Calculated properties

1. Ca2HfMoO6 (space group Fm-3m, No. 225): rMS-RPBEl (remark: doubtful: a missing or small moment may come from starting with too little spin, or none) energy of formation -2.57 eV per atom
2. PbCdSn2Se4 (space group P-1, No. 2): optB88-vdW (remark: doubtful: it includes the strain energy of another functional's geometry) energy of formation -0.56 eV per atom
3. 2H-SiC (space group P63mc), started as wurtzite: GGA-PBEsol energy of formation -0.27 eV per atom [lab value: SiC (3C, F-43m): formation enthalpy -62.7 kJ/mol, or -0.325 eV/atom (298 K)]
4. SrGe2Se3 (space group Immm, No. 71): r²SCAN energy of formation -0.81 eV per atom
5. ZnWO4 (space group P1, No. 1): HSE energy of formation -1.86 eV per atom [lab value: ZnWO4 (monoclinic, P2/c): formation enthalpy -1273.8 kJ/mol, or -2.2003 eV/atom (298 K)]
6. HfZrTi2Pd2 (space group I4/mmm, No. 139), I4/mmm chemical order, 80% hetero-pairs: r²SCAN energy of formation -0.47 eV per atom
7. Zr2Si (space group P-62m, No. 189): rMS-RPBEl (remark: doubtful: it includes the strain energy of another functional's geometry) energy of formation -0.73 eV per atom [lab value: Zr2Si (CuAl2 type, I4/mcm): formation enthalpy -50 kcal/mol, or -0.723 eV/atom (298 K)]
8. CsCl-type YSb (space group Pm-3m, No. 221): r²SCAN energy of formation -0.95 eV per atom [lab value: YSb (NaCl type, Fm-3m): formation enthalpy -53 kcal/mol, or -1.15 eV/atom]
9. NiSe2 (space group Pbca): r²SCAN+rVV10 energy of formation -0.28 eV per atom [lab value: NiSe2 (Pa-3): formation enthalpy -108.9 kJ/mol (298 K, quoted from Gmelin's Handbook of Inorganic Chemistry)]
10. CoNb2Si2 (space group C2/m): GGA-PBEsol energy of formation -0.75 eV per atom
11. RhSbS (space group Pmn2_1, No. 31): PET-MAD-S 1.6 (machine-learned potential) energy of formation -0.65 eV per atom
12. TiPt7 (space group I4/mmm, No. 139): r²SCAN energy of formation -0.51 eV per atom
13. Be4FeGe (space group F-43m, No. 216): AM05 energy of formation -0.13 eV per atom
14. Co3PdNi4 (space group C2/m, No. 12): SevenNet-0 (machine-learned potential) energy of formation 0.07 eV per atom
15. Fe2Co5Ni (space group I4/mmm, No. 139): r²SCAN (remark: doubtful: it includes the strain energy of another functional's geometry) energy of formation -0.04 eV per atom
16. Hf3SnSe7Te (space group P3m1): HSE (remark: doubtful: it includes the strain energy of another functional's geometry) energy of formation -1.19 eV per atom
17. Ca2Ru2Zn (space group Immm, No. 71): r²SCAN energy of formation -0.10 eV per atom
18. CdSnP2 (space group P-4m2, No. 115): GGA-PBEsol energy of formation -0.06 eV per atom [lab value: CdSnP2 (I-42d): formation enthalpy -89.8 kJ/mol]
19. Gd2Si2O7 (space group C2/m, No. 12): GGA-PBEsol energy of formation -3.25 eV per atom
20. Y2Ga2Se (space group R-3m, No. 166): r²SCAN energy of formation -1.35 eV per atom
21. Cs3RbF4 (space group Im-3m, No. 229): rev-vdW-DF2 energy of formation -2.68 eV per atom
22. TaCoIrNi (space group Pmmm, No. 47): GGA-PBEsol energy of formation -0.44 eV per atom
23. Ni2AgPb (space group Fm-3m, No. 225): MACE-MPA-0 (machine-learned potential) energy of formation 0.21 eV per atom
24. Na2InH5 (space group P4/mmm, No. 123): LDA energy of formation -0.05 eV per atom
25. BaBi2HfO6 (space group R3, No. 146): GGA-PBEsol energy of formation -2.28 eV per atom
26. Nb15V (space group Cmmm, No. 65): MACE-MPA-0 (machine-learned potential) energy of formation 0.00 eV per atom
27. AgCu (space group P2_1/m, No. 11): MACE-MPA-0 (machine-learned potential) energy of formation 0.08 eV per atom
28. L12 AgCu3: GGA-PBEsol energy of formation 0.07 eV per atom
29. SrCaTi4O10 (space group P1): r²SCAN energy of formation -3.41 eV per atom
30. ZrIr2Pd (space group P4/mmm, No. 123): r²SCAN energy of formation -0.75 eV per atom
31. Pb3SnS2Se2 (space group Pmm2): MS2 (remark: doubtful: it includes the strain energy of another functional's geometry) energy of formation -0.48 eV per atom
32. MnCo2Al4 (space group R-3m, No. 166): PET-OMat-S (machine-learned potential) energy of formation -0.45 eV per atom